Computed values

Experimentally, Ba2Ni5Ge4 (C2/m) has a = 12.523, b = 4.056, c = 9.503 Å (on the paper's own axes). Within r2SCAN, Ba2Ni5Ge4 in C2/m (-1.6% biaxial strain in the (010) plane) is found to have an a of 12.28 Å, a lattice constant b of 4.064 Å, a c-axis lattice parameter of 9.387 Å, a volumetric mass density of 6.936 g cm⁻³, a mean distance to the closest neighbouring atom of 2.483 Å and a shortest Ba–neighbor distance in the first coordination shell of 3.349 Å.
Within r2SCAN, monoclinic MoZrTi$_2$C$_4$ in C2/m ((001) biaxial strain, ε = -1.5%) is found to have an a of 10.22 Å, a lattice constant b of 3.088 Å, a c-axis lattice parameter of 5.477 Å, a volumetric mass density of 6.459 g cm⁻³, a mean distance to the closest neighbouring atom of 2.166 Å and a shortest Ti–neighbor distance in the first coordination shell of 2.148 Å.